DFT results

At the hybrid DFT (HSE06) level, Fe4As3PSe4 [P-1, triclinic] (P-1 chemical order, 40% hetero-pairs) shows a ΔE_f of -0.05 eV per atom.
According to rVV10, C10F4N4S4 [P21/c, monoclinic] has a ΔE_f of -0.22 eV per atom.
At the TPSS level, MgCd3O4 [Pmmm] (+1.5% biaxial strain in the (001) plane) shows a density of states within about 0.2 eV of the Fermi energy of 0.089 states/eV per atom.
According to DFT-PBEsol, EuZnIn [Imm2, orthorhombic] (under biaxial strain of -0.8% in the (001) plane) has a V/N of 23.6 Å³ per atom.
According to DFT-PBEsol, NiCoPd3Al [P-6m2, hexagonal] has a calculated energy gap of 0.00 eV.
At the HSE06+D3 level, Ti4SnS10 [C2/m] (+2.4% biaxial strain in the (001) plane) shows a V/N of 21.0 Å³ per atom.
At the DFT-PBEsol level, In2Al3PAs4 [Imm2, orthorhombic] (under biaxial strain of +2% in the (001) plane) (remark: doubtful) shows an orientationally averaged electronic relative permittivity ε_r,∞ of 11.28 and a long-wavelength refractive index n_∞ averaged over polarisation directions of 3.359.
According to DFT (LDA), Ti4IrAl5 [P4/mmm, tetragonal] has a density of states within about 0.2 eV of the Fermi energy of 0.815 states/eV per atom.
According to DFT (r2SCAN), Ba3SrCu4O8 [Cm] (+1% biaxial strain in the (010) plane) has an a-axis lattice constant of 7.837 Å, a length of lattice vector b of 7.992 Å, a c-axis lattice parameter of 8.505 Å, a crystallographic density D_x of 5.654 g/cm^3, a nearest-neighbor distance averaged over all atoms of 2.078 Å and a min. Cu–1NN distance of 1.876 Å.
According to SevenNet-l3i5 (machine-learned potential), NaNbO3 [P4mm, tetragonal] has a V/N of 13.1 Å³ per atom. As measured, NaNbO3 (Pbcm) has a volume of 11.92 Å³/atom (diffraction).
At the DFT-PBEsol level, Ruddlesden-Popper Sr2TiO4 [I4/mmm, tetragonal] (+4.5% axial strain in the [110] direction) (remark: without LO-TO splitting) shows a highest phonon wavenumber at q = 0 (without LO–TO splitting) of 571 cm^-1. In experiments on unstrained Sr2TiO4 (I4/mmm), the highest zone-centre phonon is 578 cm⁻¹ (powder, Raman).
According to DFT (r2SCAN), Lu2S3 [Pnma, orthorhombic] (+1% axial strain in the [001] direction) has a harmonic average of the effective mass of holes over crystal directions of 0.530 m_0, a ΔE vs. the undeformed cell of 0.428 meV atom⁻¹ and a σ (uniaxial, tension positive) of 0.832 GPa.
At the DFT (r2SCAN) level, YAlGeO5 [Pbam] (+4.5% biaxial strain in the (010) plane, other dimensions held) (remark: doubtful) shows a harmonic average of the effective mass of holes over crystal directions of 3.908 m_0.
At the PET-MAD-S 1.6 (machine-learned potential) level, ScRh5Sb [P4/mmm, tetragonal] (remark: without LO-TO splitting) shows a highest phonon wavenumber at q = 0 (without LO–TO splitting) of 248 cm^-1.
According to DFT-PBEsol, Pb2SnZnSe4 [Pm, monoclinic] has a strong optical absorption onset E_onset at 10 μm⁻¹ of 1.703 eV, a reflectivity R(λ = 589 nm) of 41.44 %, a refractive index at 589 nm of 4.197, an imaginary part of the refractive index at 589 nm of 1.289, a refractive index at 193 nm of 1.303 and an imaginary part of the refractive index at 193 nm of 1.863.
According to PET-OMat-S+D3(BJ) (machine-learned potential), CdS [R-3m] has a bulk modulus B_0 of 29 GPa. Experimentally, CdS (hexagonal, P63mc) has a bulk modulus of 59 GPa (polycrystal, 293 K).